DFT results

BiSbSeTe2 (space group R3m), +1.5% biaxial strain in the (0001) plane by PBE+D3(BJ) → strain energy per atom 2.900 meV per atom, mean in-plane stress (negative in compression) 1.025 GPa
trigonal CaPb₂Bi₂ (space group P3̄m1) by PET-OMAD-S (machine-learned potential) → Voigt–Reuss–Hill shear modulus 5.40 GPa, Young's modulus (Voigt–Reuss–Hill average) 15.38 GPa, stiffness matrix element C11 43.30 GPa, stiffness matrix element C12 39.55 GPa, stiffness matrix element C13 23.89 GPa, stiffness matrix element C33 44.93 GPa
HfNbN2 (space group P4/mmm) by PET-MAD-S 1.6 (machine-learned potential) → E_f -1.52 eV per atom
rhombohedral MgGa₂P₂ (space group R3̄m), with the lattice vectors of MgGa₂As₂ by r2SCAN meta-GGA → D(E) averaged from about 0.2 eV below to about 0.2 eV above E_F 0.079 states/eV per atom
trigonal PbSi₃C₃Sn (space group P3m1) by optB88-vdW (remark: doubtful: the k-mesh, or the interpolation on it, may be too coarse) → D(E) averaged from about 0.2 eV below to about 0.2 eV above E_F 0.204 states/eV per atom
cubic Zr₃Al (space group Pm3̄n) by GGA-PBEsol → density 6.067 g/cc, mean nearest-neighbour (NN) spacing 2.821 Å, cell length a 5.480 Å, mean distance d_avg of the 14 nearest atoms from the Zr site 3.184 Å [observed: Zr3Al (Pm-3m): density = 5.971 g/cm³ (X-ray density)]
tetragonal TiNiSi₂ (space group P4/mmm), +2.4% [001] uniaxial strain by DFT-LDA → theoretical band gap 0.00 eV
orthorhombic RuSe₂ (space group Pnnm), ε = -2.4% along [010], all other strain components zero by GGA-PBE → theoretical E_g (direct) 1.224 eV
hexagonal RhCo (space group P6̄m2) by GGA-PBEsol → magnetic moment 1.24 μB per atom
orthorhombic In₂AlN₃ (space group Imm2), -3.6% [001] uniaxial strain by DFT-LDA → theoretical E_g (direct) 0.664 eV
PtSSe, 2D sheet by optB88-vdW (remark: doubtful) → vacuum work function 4.97 eV
rhombohedral GaAl₄N₅ (space group R3m) by DFT-LDA → volume 10.4 Å³/atom
Li2BiNbO6 (space group R3) by PET-OMAD-S (machine-learned potential) → Voigt–Reuss–Hill shear modulus 70.04 GPa, Young's modulus (Voigt–Reuss–Hill average) 172.3 GPa, stiffness matrix element C11 181.6 GPa, stiffness matrix element C12 40.32 GPa, stiffness matrix element C13 79.60 GPa, stiffness matrix element C33 209.9 GPa
MgCu2-type LuAl₂ by GGA-PBE → density 6.512 g/cc, mean nearest-neighbour (NN) spacing 2.901 Å, cell length a 7.758 Å, mean distance d_avg of the 16 nearest atoms from the Lu site 3.252 Å [observed: density = 6.552 g/cm³ (X-ray density), a = 7.744 Å (powder XRD)]
hexagonal MoSSe (space group P6̄m2), -2.4% equibiaxial strain in (0001) by PBE+D3(BJ) → lattice strain perpendicular to the (0001) planes 0.908 %
trigonal TaWS₂Se₂ (space group P3m1), -0.75% [112̄0] uniaxial strain by PBE+D3(BJ) → cell length a 3.288 Å, cell length c 12.36 Å, density 8.457 g/cc, mean nearest-neighbour (NN) spacing 2.476 Å, shortest center-to-vertex distance in the S coordination polyhedron 2.422 Å, longest center-to-vertex distance in the S coordination polyhedron 2.453 Å